Relaxed structures from a DFT study of W on Si's site in ZrSiO4 (I41/amd)

They can include metastable forms and reference structures, such as a clean host or a free molecule. Learned potentials proposed many of the starting structures, and made any amorphous part.

A periodic cell (O64Si15WZr16, charge +2), relaxed in DD-RSH-CAM with forces of up to 0.23 eV/Å left:
96
Lattice="6.6226 -6.6226 5.988 6.6226 6.6226 5.988 -6.6226 -6.6226 5.988" pbc="T T T"
O -1.204 -1.644 2.658
O 1.204 -1.642 2.658
Si 0 -1.649 3.741
Zr 3.441 1.655 3.778
O 3.321 -2.864 4.167
O 3.327 -0.438 4.168
O 0 -2.847 4.824
O -0.001 -0.395 4.778
Zr 0 -4.968 5.24
Si 3.315 -1.652 5.24
O -4.574 -4.969 5.704
O -2.121 -4.967 5.655
O 2.121 -4.968 5.655
O 4.574 -4.967 5.703
O 2.114 1.655 5.691
O 4.542 1.655 5.678
O 2.103 -1.647 6.313
O 4.53 -1.642 6.312
Si -3.319 -4.968 6.739
Si 3.32 -4.968 6.739
Zr 0 -1.682 6.731
Zr 6.623 -1.527 6.703
Zr 6.623 4.837 6.702
Si 3.324 1.655 6.759
O 6.619 -6.284 7.099
O 0 -6.172 7.143
O 0 -3.764 7.142
O 6.625 -3.65 7.102
O 6.623 0.468 7.162
O 6.623 2.843 7.163
O -3.322 -6.172 7.821
O 3.325 -6.172 7.821
O -3.325 -3.764 7.822
O 3.324 -3.764 7.822
O 3.331 0.448 7.83
O 3.331 2.861 7.831
Zr -3.31 -8.28 8.234
Zr 3.31 -8.28 8.234
Si 0 -4.968 8.21
W 6.622 -4.968 8.234
Zr 3.31 -1.655 8.234
Si 6.623 1.655 8.258
O -1.206 -8.26 8.637
O 1.207 -8.259 8.637
O -1.206 -1.677 8.637
O 1.207 -1.677 8.637
O 5.419 -1.669 8.646
O 7.827 -1.668 8.646
O -1.187 -4.967 9.305
O 1.188 -4.968 9.305
O 5.419 1.654 9.325
O 7.826 1.654 9.326
O 5.306 -4.968 9.369
O 7.94 -4.973 9.366
Si 0 -8.267 9.71
Si 0 -1.669 9.709
Si 6.623 -1.665 9.729
Zr 3.337 1.655 9.737
Zr 9.909 1.655 9.737
Zr 3.182 -4.968 9.765
O 3.302 -9.487 10.155
O 3.297 -7.061 10.156
O 3.297 -2.875 10.156
O 9.948 -2.874 10.156
O 3.302 -0.448 10.155
O 9.945 -0.448 10.155
O 0 -9.476 10.777
O 0 -7.049 10.79
O 0 -2.887 10.79
O 6.624 -2.92 10.763
O 0 -0.459 10.776
O 6.622 -0.467 10.813
Zr 0 -11.591 11.076
Si 3.308 -8.275 11.228
Zr 0 -4.968 11.228
Si 3.308 -1.66 11.228
Si 9.938 -1.66 11.228
Zr 6.623 -4.968 11.38
O 2.081 -4.968 11.666
O 4.509 -4.968 11.681
O 2.093 -8.264 12.3
O 4.519 -8.27 12.301
O 2.093 -1.67 12.3
O 4.52 -1.667 12.301
O 8.726 -1.666 12.301
O 11.152 -1.672 12.3
Si 3.299 -4.968 12.747
Zr 6.623 -1.631 12.719
O 6.623 -6.176 13.158
O 6.623 -3.76 13.157
O 3.291 -6.174 13.819
O 3.29 -3.761 13.819
Zr 3.313 -8.278 14.222
Si 6.623 -4.968 14.222
O 5.415 -4.967 15.286
O 7.831 -4.967 15.287

A periodic cell (O64Si15WZr16, charge +1, net moment 1 μB), relaxed in DD-RSH-CAM with forces of up to 0.17 eV/Å left:
96
Lattice="6.6226 -6.6226 5.988 6.6226 6.6226 5.988 -6.6226 -6.6226 5.988" pbc="T T T"
O -1.192 -1.618 2.643
O 1.214 -1.645 2.673
Si 0 -1.652 3.74
Zr 3.391 1.643 3.785
O 3.324 -2.874 4.172
O 3.339 -0.451 4.162
O -0.006 -2.865 4.811
O -0.041 -0.44 4.82
Zr 0 -4.972 5.238
Si 3.314 -1.658 5.238
O -2.107 -4.965 5.665
O 2.107 -4.978 5.665
O 4.533 -5.012 5.657
O -4.532 -4.931 5.657
O 4.541 1.649 5.678
O 2.12 1.659 5.719
O 2.098 -1.648 6.304
O 4.52 -1.633 6.314
Si -3.319 -4.971 6.736
Si 3.319 -4.972 6.736
Zr -0.007 -1.681 6.722
Zr 6.614 -1.58 6.691
Zr 6.631 4.883 6.691
Si 3.334 1.655 6.768
O 6.778 -6.261 6.997
O 6.468 -3.681 6.997
O 0.001 -6.176 7.143
O -0.001 -3.767 7.143
O 6.621 0.453 7.162
O 6.625 2.849 7.162
O -3.325 -6.186 7.803
O 3.354 -6.164 7.833
O -3.354 -3.78 7.833
O 3.326 -3.757 7.803
O 3.336 0.447 7.838
O 3.348 2.867 7.834
Zr -3.309 -8.284 8.233
Zr 3.321 -8.273 8.232
Si 0 -4.971 8.216
W 6.623 -4.971 8.232
Zr 3.31 -1.659 8.232
Si 6.623 1.651 8.248
O -1.204 -8.258 8.625
O 1.217 -8.246 8.63
O -1.216 -1.697 8.63
O 1.204 -1.685 8.625
O 7.815 -1.703 8.631
O 5.409 -1.675 8.661
O -1.198 -4.973 9.302
O 1.198 -4.97 9.302
O 7.827 1.65 9.321
O 5.419 1.652 9.321
O 7.913 -5.129 9.467
O 5.333 -4.815 9.468
Si 0.004 -8.26 9.696
Si -0.004 -1.683 9.696
Si 6.623 -1.668 9.728
Zr 9.913 1.644 9.742
Zr 3.332 1.659 9.742
Zr 3.232 -4.963 9.773
O 3.319 -9.476 10.141
O 9.927 -0.466 10.141
O 3.307 -7.059 10.162
O 3.284 -2.869 10.15
O 9.939 -2.884 10.162
O 3.3 -0.446 10.16
O 0.009 -9.475 10.745
O -0.008 -0.468 10.744
O -0.002 -7.054 10.787
O 0.003 -2.889 10.787
O 6.664 -2.881 10.807
O 6.629 -0.456 10.799
Zr 0 -11.594 11.104
Si 3.306 -8.277 11.226
Zr 0 -4.971 11.226
Si 3.31 -1.662 11.226
Si 9.94 -1.666 11.226
Zr 6.623 -4.972 11.347
O 2.083 -4.969 11.665
O 4.504 -4.98 11.708
O 2.087 -8.278 12.29
O 4.505 -8.29 12.311
O 2.103 -1.687 12.302
O 4.525 -1.673 12.292
O 8.741 -1.653 12.311
O 11.158 -1.665 12.29
Zr 6.631 -1.639 12.71
Si 3.289 -4.976 12.756
O 6.621 -6.182 13.157
O 6.625 -3.761 13.157
O 3.275 -6.188 13.822
O 3.287 -3.768 13.827
Zr 3.302 -8.292 14.221
Si 6.623 -4.971 14.22
O 5.412 -4.973 15.283
O 7.834 -4.969 15.283

A periodic cell (O64Si15WZr16, net moment 2 μB), relaxed in DD-RSH-CAM:
96
Lattice="6.6226 -6.6226 5.988 6.6226 6.6226 5.988 -6.6226 -6.6226 5.988" pbc="T T T"
O -1.204 -1.614 2.654
O 1.205 -1.614 2.655
Si 0 -1.647 3.733
Zr 3.36 1.65 3.804
O 3.308 -2.862 4.159
O 3.332 -0.447 4.167
O 0 -2.868 4.797
O -0.001 -0.456 4.834
Zr 0.001 -4.973 5.229
Si 3.315 -1.658 5.234
O -4.501 -4.973 5.634
O 4.502 -4.973 5.634
O -2.093 -4.973 5.671
O 2.094 -4.973 5.671
O 4.543 1.65 5.681
O 2.125 1.65 5.763
O 2.109 -1.66 6.308
O 4.524 -1.649 6.304
Si -3.313 -4.973 6.734
Si 3.314 -4.973 6.735
Zr 0.001 -1.682 6.713
Zr 6.623 -1.643 6.668
Zr 6.623 4.942 6.667
Si 3.35 1.65 6.784
O 6.623 -6.241 6.884
O 6.623 -3.704 6.884
O 0 -6.176 7.136
O 0 -3.77 7.136
O 6.623 0.442 7.162
O 6.623 2.857 7.162
O -3.346 -6.177 7.813
O 3.347 -6.177 7.814
O -3.347 -3.769 7.814
O 3.347 -3.768 7.813
O 3.361 0.435 7.845
O 3.361 2.864 7.846
Zr -3.32 -8.275 8.229
Zr 3.321 -8.275 8.228
Si 0 -4.973 8.216
Zr 3.321 -1.671 8.228
Si 6.623 1.65 8.236
W 6.623 -4.973 8.264
O -1.213 -8.232 8.61
O 1.214 -8.232 8.611
O -1.213 -1.714 8.611
O 1.213 -1.714 8.611
O 5.418 -1.71 8.643
O 7.827 -1.709 8.642
O -1.203 -4.973 9.295
O 1.203 -4.973 9.296
O 5.421 1.65 9.319
O 7.825 1.65 9.318
O 5.316 -4.972 9.556
O 7.93 -4.975 9.555
Si 0 -8.241 9.675
Si 0 -1.705 9.675
Si 6.623 -1.677 9.721
Zr 3.331 1.65 9.745
Zr 9.915 1.65 9.746
Zr 3.264 -4.973 9.791
O 3.315 -9.485 10.147
O 3.315 -0.461 10.147
O 9.931 -0.461 10.147
O 3.292 -7.07 10.155
O 3.292 -2.876 10.155
O 9.954 -2.876 10.156
O 0 -9.464 10.696
O 0.001 -0.482 10.696
O 0 -7.05 10.779
O 0.001 -2.896 10.779
O 6.624 -2.868 10.822
O 6.623 -0.455 10.784
Zr 0 -11.596 11.124
Si 3.309 -8.281 11.223
Zr 0 -4.973 11.231
Si 3.309 -1.665 11.223
Si 9.937 -1.665 11.223
Zr 6.623 -4.973 11.344
O 2.08 -4.973 11.669
O 4.498 -4.973 11.751
O 2.099 -8.271 12.292
O 4.514 -8.283 12.297
O 2.1 -1.674 12.292
O 4.515 -1.663 12.297
O 8.731 -1.662 12.297
O 11.147 -1.674 12.292
Zr 6.623 -1.641 12.701
Si 3.274 -4.973 12.772
O 6.623 -6.19 13.166
O 6.623 -3.755 13.166
O 3.262 -6.187 13.833
O 3.263 -3.759 13.834
Zr 3.302 -8.294 14.217
Si 6.623 -4.973 14.224
O 5.401 -4.973 15.273
O 7.845 -4.973 15.274

A periodic cell (O64Si15WZr16, charge -1, net moment 3 μB), relaxed in DD-RSH-CAM with forces of up to 0.23 eV/Å left:
96
Lattice="6.6226 -6.6226 5.988 6.6226 6.6226 5.988 -6.6226 -6.6226 5.988" pbc="T T T"
O -1.205 -1.605 2.653
O 1.208 -1.607 2.656
Si 0 -1.638 3.73
Zr 3.3 1.65 3.818
O 3.308 -2.86 4.159
O 3.327 -0.449 4.171
O 0 -2.877 4.782
O -0.002 -0.485 4.865
Zr 0 -4.973 5.235
Si 3.314 -1.659 5.235
O -4.488 -4.971 5.605
O 4.488 -4.975 5.605
O -2.095 -4.973 5.688
O 2.096 -4.974 5.688
O 4.549 1.649 5.683
O 2.141 1.651 5.81
O 2.114 -1.665 6.312
O 4.524 -1.647 6.299
Si -3.334 -4.973 6.74
Si 3.335 -4.973 6.74
Zr 0 -1.685 6.705
Zr 6.624 -1.673 6.652
Zr 6.623 4.972 6.652
O 6.628 -6.238 6.795
O 6.618 -3.708 6.795
Si 3.375 1.65 6.801
O 0 -6.172 7.134
O 0.001 -3.774 7.134
O 6.623 0.439 7.165
O 6.623 2.86 7.165
O -3.367 -6.18 7.814
O 3.368 -6.178 7.817
O -3.368 -3.768 7.817
O 3.366 -3.765 7.814
O 3.388 0.433 7.858
O 3.389 2.867 7.858
Zr -3.327 -8.268 8.229
Zr 3.329 -8.267 8.229
Si 0 -4.973 8.225
W 6.623 -4.974 8.229
Zr 3.328 -1.678 8.23
Si 6.623 1.65 8.233
O -1.217 -8.208 8.6
O 1.218 -8.207 8.6
O -1.217 -1.74 8.6
O 1.217 -1.738 8.6
O 5.415 -1.717 8.643
O 7.828 -1.719 8.642
O -1.21 -4.972 9.294
O 1.21 -4.973 9.294
O 5.424 1.649 9.324
O 7.822 1.651 9.324
Si 0.001 -8.221 9.657
O 5.358 -4.967 9.663
O 7.888 -4.978 9.662
Si 0 -1.725 9.657
Si 6.623 -1.685 9.718
Zr 3.323 -4.973 9.807
Zr 9.911 1.649 9.753
Zr 3.336 1.65 9.754
O 3.317 -9.481 10.145
O 3.315 -0.463 10.147
O 9.929 -0.465 10.145
O 3.298 -7.071 10.16
O 3.297 -2.874 10.16
O 9.948 -2.874 10.16
O 0.002 -9.455 10.648
O -0.002 -0.49 10.647
O -0.001 -7.048 10.775
O 0.001 -2.899 10.775
O 6.624 -0.446 10.77
O 6.625 -2.838 10.853
Zr 0 -11.596 11.114
Si 3.31 -8.282 11.223
Zr 0.001 -4.973 11.224
Si 3.31 -1.663 11.223
Si 9.936 -1.663 11.223
Zr 6.623 -4.973 11.332
O 2.075 -4.972 11.671
O 4.483 -4.975 11.799
O 2.099 -8.271 12.285
O 4.508 -8.289 12.301
O 2.099 -1.677 12.286
O 4.51 -1.658 12.299
O 8.738 -1.656 12.301
O 11.147 -1.675 12.286
Zr 6.623 -1.638 12.693
Si 3.249 -4.974 12.789
O 6.623 -6.202 13.176
O 6.623 -3.744 13.176
O 3.234 -6.191 13.847
O 3.236 -3.756 13.846
Zr 3.294 -8.302 14.216
Si 6.623 -4.973 14.217
O 5.394 -4.973 15.258
O 7.852 -4.973 15.258

A periodic cell (O64Si15WZr16, charge -2, net moment 2 μB), relaxed in DD-RSH-CAM with forces of up to 0.20 eV/Å left:
96
Lattice="6.6226 -6.6226 5.988 6.6226 6.6226 5.988 -6.6226 -6.6226 5.988" pbc="T T T"
O 1.268 -1.808 2.599
O -1.1 -1.42 2.644
Zr 2.94 1.554 3.649
O 0.975 0.307 3.682
Si 0.138 -1.322 3.762
O 3.395 -0.51 4.111
O 3.35 -2.911 4.196
O 0.142 -2.723 4.771
O -0.513 -0.519 5.101
Zr 0.035 -4.864 5.207
Si 3.324 -1.669 5.226
O -4.448 -4.894 5.581
O 2.133 -4.971 5.674
O 4.547 -5.011 5.674
O -2.056 -4.945 5.653
O 4.523 1.649 5.699
O 2.07 1.665 5.665
O 2.106 -1.591 6.289
O 4.516 -1.643 6.316
Si -3.285 -4.963 6.701
Zr -0.058 -1.671 6.734
Zr 6.62 -1.623 6.678
Si 3.301 1.678 6.72
Zr 6.679 4.979 6.731
Si 3.347 -4.958 6.751
O 6.96 -6.196 6.971
O 6.614 -3.668 6.962
O 0.014 -6.157 7.132
O 0.004 -3.762 7.124
O 6.598 2.877 7.137
O 6.609 0.46 7.17
O -3.362 -6.204 7.738
O -3.348 -3.782 7.794
O 3.334 -3.734 7.8
O 3.292 0.48 7.818
O 3.311 2.89 7.801
O 3.361 -6.145 7.851
Zr -3.311 -8.314 8.209
Zr 3.389 -8.239 8.241
Si -0.032 -4.965 8.226
Zr 3.309 -1.637 8.214
Si 6.629 1.686 8.218
W 6.861 -4.916 8.397
O -1.175 -8.259 8.597
O 1.259 -8.217 8.638
O 7.815 -1.64 8.639
O -1.218 -1.693 8.658
O 1.225 -1.683 8.651
O 5.404 -1.649 8.664
O -1.238 -4.956 9.286
O 1.201 -4.946 9.283
O 5.428 1.719 9.304
O 7.838 1.673 9.302
O 5.394 -4.807 9.559
Si 0.023 -8.238 9.678
Si 0.005 -1.664 9.71
Si 6.62 -1.617 9.736
Zr 9.943 1.633 9.749
Zr 3.334 1.684 9.71
Zr 3.276 -4.947 9.795
O 3.374 -9.449 10.115
O 9.879 -2.891 10.146
O 3.312 -2.849 10.131
O 3.329 -0.426 10.142
O 3.323 -7.048 10.193
O 9.954 -0.47 10.161
O 0.007 -9.457 10.715
O 0.001 -0.439 10.742
O -0.012 -7.045 10.773
O 0.007 -2.861 10.794
O 6.643 -2.787 10.85
O 6.64 -0.375 10.776
Zr 0.037 -11.571 11.209
Si 3.312 -8.281 11.238
Zr -0.1 -4.948 11.189
Si 9.948 -1.69 11.225
Si 3.339 -1.646 11.203
Zr 6.549 -5.06 11.304
O 2.04 -4.962 11.663
O 4.439 -4.952 11.731
O 2.062 -8.27 12.259
O 2.132 -1.703 12.26
O 11.165 -1.67 12.3
O 4.537 -1.649 12.279
O 8.763 -1.626 12.32
O 4.428 -8.416 12.397
Zr 6.649 -1.627 12.695
Si 3.227 -4.989 12.764
O 6.651 -6.192 13.248
O 6.618 -3.748 13.168
O 3.255 -6.205 13.825
O 3.282 -3.785 13.836
Zr 3.283 -8.33 14.242
Si 6.627 -4.941 14.247
O 5.409 -4.956 15.308
O 7.846 -4.919 15.304

A periodic cell (O64Si15WZr16, charge -3, net moment 1 μB), relaxed in DD-RSH-CAM with forces of up to 0.14 eV/Å left:
96
Lattice="6.6226 -6.6226 5.988 6.6226 6.6226 5.988 -6.6226 -6.6226 5.988" pbc="T T T"
O 1.251 -1.817 2.601
O -1.123 -1.447 2.645
Zr 2.676 1.574 3.58
O 0.897 0.258 3.718
Si 0.108 -1.335 3.77
O 3.339 -0.503 4.096
O 3.352 -2.907 4.205
O 0.142 -2.736 4.77
Zr 0.04 -4.861 5.214
Si 3.306 -1.65 5.22
O -4.448 -4.897 5.575
O 2.144 -4.971 5.679
O 4.555 -5.007 5.671
O -2.057 -4.932 5.653
O 2.091 1.645 5.682
O 4.612 1.651 5.82
O 2.097 -1.593 6.296
O 4.507 -1.616 6.305
Si -3.289 -4.969 6.702
Zr -0.072 -1.663 6.737
Zr 6.613 -1.611 6.679
Si 3.319 1.671 6.727
Zr 6.679 4.975 6.737
Si 3.36 -4.958 6.754
O 6.954 -6.21 6.963
O 6.618 -3.656 6.961
O 0.032 -6.156 7.131
O 0.024 -3.759 7.123
O 6.647 0.448 7.198
O 6.635 2.884 7.156
O -3.341 -6.23 7.701
O 3.381 -6.151 7.844
O -3.373 -3.78 7.785
O 3.356 -3.726 7.79
O 3.288 0.474 7.836
O 3.296 2.89 7.813
Zr -3.326 -8.297 8.219
Zr 3.382 -8.244 8.24
Si 0.014 -4.963 8.229
Zr 3.302 -1.637 8.215
Si 6.643 1.689 8.224
W 6.854 -4.909 8.382
O -1.179 -8.253 8.606
O 1.256 -8.215 8.646
O 7.806 -1.638 8.646
O -1.222 -1.702 8.665
O 1.226 -1.693 8.661
O 5.397 -1.642 8.661
O -1.154 -4.947 9.31
O 1.268 -4.946 9.257
O 5.432 1.722 9.301
O 7.847 1.675 9.316
O 5.378 -4.807 9.558
Si 0.02 -8.24 9.684
Si 0.004 -1.666 9.713
Si 6.609 -1.604 9.739
Zr 3.333 1.684 9.708
Zr 3.301 -4.947 9.811
Zr 9.951 1.64 9.751
O 3.368 -9.452 10.123
O 9.838 -2.878 10.14
O 3.315 -2.844 10.132
O 3.317 -7.055 10.198
O 9.957 -0.462 10.169
O 3.331 -0.425 10.153
O 0 -9.461 10.716
O -0.005 -0.435 10.733
O -0.002 -7.049 10.78
O 0.015 -2.852 10.805
O 6.633 -0.355 10.769
O 6.613 -2.757 10.865
O 6.042 -7.179 11.104
Zr 0.043 -11.577 11.205
Si 3.307 -8.285 11.246
Zr 6.569 -5.063 11.237
Zr -0.103 -4.941 11.185
Si 9.935 -1.689 11.225
Si 3.337 -1.648 11.21
O 2.04 -4.964 11.67
O 4.436 -4.946 11.736
O 2.054 -8.265 12.261
O 2.128 -1.712 12.259
O 4.535 -1.652 12.285
O 11.158 -1.684 12.294
O 8.754 -1.619 12.325
O 4.409 -8.44 12.416
Zr 6.64 -1.635 12.7
Si 3.228 -4.986 12.768
O 6.625 -3.743 13.174
O 6.671 -6.21 13.261
O 3.255 -6.205 13.829
O 3.282 -3.784 13.845
Si 6.634 -4.947 14.237
Zr 3.272 -8.337 14.252
O 5.413 -4.958 15.3
O 7.846 -4.919 15.307

A periodic cell (O64Si15WZr16, charge -4), relaxed in DD-RSH-CAM with forces of up to 0.14 eV/Å left:
96
Lattice="6.6226 -6.6226 5.988 6.6226 6.6226 5.988 -6.6226 -6.6226 5.988" pbc="T T T"
O 1.236 -1.631 2.6
O -1.16 -1.392 2.583
Si 0.156 -0.629 3.357
Zr 3.066 1.613 3.711
O 3.254 -0.531 4.12
O 3.309 -2.929 4.17
O -0.081 -3.019 5.03
O -0.067 -0.541 4.963
Si 3.27 -1.705 5.216
Zr -0.004 -4.901 5.267
O -2.09 -5.151 5.548
O 4.493 -5.026 5.647
O -4.467 -4.886 5.647
O 2.101 -5.019 5.67
O 4.492 1.63 5.715
O 2.049 1.655 5.66
O 2.086 -1.695 6.307
O 4.48 -1.646 6.285
Si -3.217 -4.973 6.684
Si 3.308 -4.984 6.739
Zr -0.065 -1.809 6.654
Zr 6.581 -1.725 6.684
Si 3.259 1.65 6.728
Zr 6.622 4.954 6.661
O 6.47 -3.684 6.936
O 6.743 -6.212 6.955
O 6.571 0.462 7.135
O -0.021 -6.25 7.188
O 6.589 2.881 7.157
O 0.014 -3.848 7.279
O -2.805 -3.722 7.576
O -3.316 -6.191 7.74
O 3.314 -6.179 7.822
O 3.27 -3.759 7.781
O 3.24 0.439 7.806
O 3.283 2.866 7.802
Zr -3.347 -8.293 8.211
Zr 3.388 -8.264 8.231
Zr 3.261 -1.681 8.2
Si 6.591 1.663 8.218
Si -0.043 -5.073 8.296
W 6.922 -5.03 8.511
O -1.218 -8.269 8.612
O 1.229 -8.259 8.623
O -1.26 -1.7 8.63
O 1.196 -1.724 8.64
O 7.763 -1.503 8.613
O 8.41 -3.934 8.655
O 5.353 -1.692 8.661
O 5.36 1.643 9.246
O 1.185 -5.052 9.345
O 7.796 1.646 9.3
O -1.238 -5.108 9.369
O 5.248 -4.788 9.492
Si 0.002 -8.273 9.668
Si -0.042 -1.703 9.672
Si 6.59 -1.66 9.709
Zr 3.31 1.637 9.714
Zr 9.894 1.595 9.736
Zr 3.286 -4.97 9.784
O 3.38 -9.487 10.123
O 3.25 -2.88 10.139
O 3.266 -0.473 10.121
O 3.268 -7.083 10.152
O 9.996 -2.873 10.162
O 9.909 -0.465 10.165
O -0.013 -9.504 10.68
O -0.026 -0.488 10.726
O -0.007 -7.11 10.794
O -0.037 -2.905 10.766
O 6.661 -2.891 10.766
O 6.584 -0.492 10.814
Zr -0.011 -11.568 11.244
Si 3.306 -8.295 11.216
Zr -0.094 -5.011 11.225
Si 3.299 -1.674 11.197
Si 9.936 -1.674 11.215
Zr 6.47 -5.047 11.296
O 2.003 -4.984 11.692
O 4.393 -5.006 11.743
O 2.076 -8.384 12.264
O 4.469 -8.183 12.304
O 2.097 -1.692 12.261
O 4.507 -1.707 12.265
O 8.738 -1.674 12.297
O 11.139 -1.669 12.291
Zr 6.631 -1.673 12.68
Si 3.186 -5.019 12.784
O 6.604 -6.214 13.205
O 6.595 -3.754 13.19
O 3.208 -6.228 13.842
O 3.232 -3.787 13.827
Zr 3.241 -8.457 14.197
Si 6.597 -4.992 14.238
O 5.372 -4.985 15.294
O 7.818 -4.972 15.303

A periodic cell (O64Si15WZr16, charge -2), relaxed in DD-RSH-CAM with forces of up to 0.11 eV/Å left:
96
Lattice="6.6226 -6.6226 5.988 6.6226 6.6226 5.988 -6.6226 -6.6226 5.988" pbc="T T T"
O 1.258 -1.832 2.613
O -1.122 -1.474 2.648
Zr 2.738 1.584 3.568
O 0.908 0.312 3.651
Si 0.113 -1.37 3.761
O 3.341 -0.488 4.102
O 3.363 -2.898 4.195
O 0.136 -2.756 4.774
O -0.509 -0.551 5.092
Zr 0.04 -4.867 5.223
Si 3.32 -1.647 5.22
O -4.473 -4.928 5.585
O -2.069 -4.936 5.643
O 2.092 1.651 5.647
O 2.163 -4.968 5.669
O 4.594 -4.976 5.697
O 4.594 1.652 5.786
O 2.11 -1.601 6.295
O 4.525 -1.626 6.305
Si -3.293 -4.964 6.695
Zr -0.057 -1.666 6.736
Zr 6.626 -1.547 6.692
Si 3.313 1.671 6.713
Zr 6.67 4.924 6.736
Si 3.369 -4.956 6.754
O 6.879 -6.253 7.035
O 0.023 -6.161 7.136
O 0.015 -3.763 7.126
O 6.787 -3.609 7.072
O 6.643 0.464 7.189
O 6.627 2.876 7.151
O -3.354 -6.213 7.716
O 3.377 -6.154 7.84
O -3.359 -3.77 7.776
O 3.356 -3.732 7.802
O 3.285 0.474 7.821
O 3.292 2.885 7.804
Zr -3.315 -8.301 8.218
Zr 3.372 -8.251 8.239
Si -0.012 -4.967 8.228
Zr 3.306 -1.636 8.214
Si 6.643 1.693 8.232
W 6.823 -4.919 8.328
O -1.181 -8.27 8.617
O 1.25 -8.239 8.654
O -1.215 -1.686 8.666
O 1.23 -1.687 8.658
O 5.41 -1.628 8.651
O 7.822 -1.6 8.657
O -1.193 -4.951 9.303
O 1.234 -4.947 9.269
O 5.431 1.718 9.3
O 7.85 1.675 9.314
O 5.383 -4.832 9.529
Si 0.017 -8.261 9.696
Si 0.011 -1.657 9.712
Si 6.615 -1.589 9.739
Zr 9.949 1.646 9.743
Zr 3.336 1.679 9.7
Zr 3.275 -4.949 9.799
O 3.356 -9.46 10.129
O 9.838 -2.881 10.13
O 3.319 -2.847 10.134
O 3.331 -0.427 10.145
O 3.323 -7.057 10.183
O 9.973 -0.457 10.172
O 0.014 -0.427 10.745
O -0.007 -9.474 10.753
O -0.003 -7.054 10.78
O 0.012 -2.85 10.798
O 6.613 -2.763 10.843
O 6.629 -0.354 10.781
Zr 0.048 -11.586 11.159
Si 3.311 -8.28 11.241
Zr 6.568 -5.055 11.218
Zr -0.106 -4.941 11.171
Si 9.935 -1.69 11.221
Si 3.334 -1.646 11.209
O 2.039 -4.963 11.665
O 4.439 -4.958 11.713
O 2.062 -8.245 12.263
O 2.122 -1.699 12.261
O 11.158 -1.693 12.292
O 4.53 -1.646 12.289
O 8.751 -1.623 12.32
O 4.427 -8.411 12.4
Zr 6.639 -1.638 12.702
Si 3.237 -4.983 12.756
O 6.668 -6.207 13.242
O 6.622 -3.744 13.157
O 3.264 -6.195 13.828
O 3.29 -3.78 13.833
Zr 3.287 -8.316 14.244
Si 6.632 -4.948 14.218
O 5.422 -4.958 15.3
O 7.841 -4.919 15.298

A periodic cell (O64Si15WZr16, charge -4, net moment 2 μB), relaxed in DD-RSH-CAM:
96
Lattice="6.6226 -6.6226 5.988 6.6226 6.6226 5.988 -6.6226 -6.6226 5.988" pbc="T T T"
O 1.238 -1.617 2.598
O -1.177 -1.402 2.6
Si 0.127 -0.654 3.35
Zr 3.189 1.634 3.772
O 3.261 -0.5 4.141
O 3.296 -2.905 4.151
O -0.112 -3.013 5.026
O -0.063 -0.525 4.953
Si 3.268 -1.698 5.216
Zr -0.017 -4.897 5.266
O -2.105 -5.191 5.546
O 4.465 -4.986 5.625
O 2.084 -5.005 5.665
O -4.481 -4.909 5.672
O 4.499 1.635 5.715
O 2.074 1.668 5.657
O 2.083 -1.698 6.304
O 4.478 -1.653 6.286
Zr -0.076 -1.799 6.642
Zr 6.601 4.998 6.641
Si -3.218 -4.972 6.697
Si 3.294 -4.986 6.732
Zr 6.579 -1.72 6.692
Si 3.27 1.653 6.742
O 6.537 -6.22 6.911
O 6.499 -3.679 6.964
O 6.579 0.466 7.144
O -0.033 -6.244 7.194
O 6.584 2.887 7.15
O 0.039 -3.843 7.275
O -2.716 -3.7 7.511
O -3.316 -6.173 7.782
O 3.272 -6.197 7.794
O 3.285 -3.773 7.794
O 3.246 0.436 7.806
O 3.285 2.867 7.811
Zr -3.349 -8.292 8.21
Zr 3.369 -8.264 8.235
Zr 3.258 -1.688 8.2
Si 6.586 1.677 8.219
Si -0.033 -5.062 8.295
W 7.014 -5.001 8.504
O -1.229 -8.262 8.623
O 1.216 -8.267 8.628
O 8.552 -3.945 8.621
O -1.256 -1.703 8.613
O 1.202 -1.738 8.631
O 7.763 -1.543 8.628
O 5.348 -1.681 8.658
O 5.355 1.649 9.247
O 7.79 1.663 9.301
O -1.233 -5.086 9.375
O 1.182 -5.053 9.354
O 5.249 -5.019 9.451
Si -0.007 -8.273 9.679
Si -0.038 -1.711 9.655
Si 6.577 -1.661 9.715
Zr 3.303 1.629 9.727
Zr 9.885 1.598 9.729
Zr 3.307 -4.987 9.773
O 3.37 -9.498 10.137
O 3.232 -7.096 10.145
O 3.276 -2.891 10.145
O 3.256 -0.484 10.112
O 10.045 -2.875 10.181
O 9.9 -0.463 10.171
O -0.029 -9.499 10.698
O -0.018 -0.489 10.694
O -0.011 -7.102 10.799
O -0.041 -2.903 10.759
O 6.599 -2.87 10.8
O 6.587 -0.482 10.808
Si 3.296 -8.296 11.217
Zr -0.057 -5 11.242
Si 3.294 -1.677 11.197
Si 9.931 -1.667 11.222
Zr -0.039 -11.583 11.25
Zr 6.496 -5.014 11.288
O 2.019 -4.991 11.695
O 4.411 -5 11.734
O 2.071 -8.395 12.273
O 4.462 -8.144 12.294
O 2.089 -1.677 12.257
O 4.493 -1.689 12.278
O 8.72 -1.692 12.288
O 11.123 -1.671 12.303
Zr 6.618 -1.666 12.689
Si 3.207 -5.022 12.781
O 6.625 -6.206 13.198
O 6.6 -3.75 13.195
O 3.21 -6.226 13.844
O 3.241 -3.784 13.819
Zr 3.24 -8.496 14.187
Si 6.602 -4.992 14.24
O 5.371 -4.985 15.289
O 7.819 -4.969 15.309
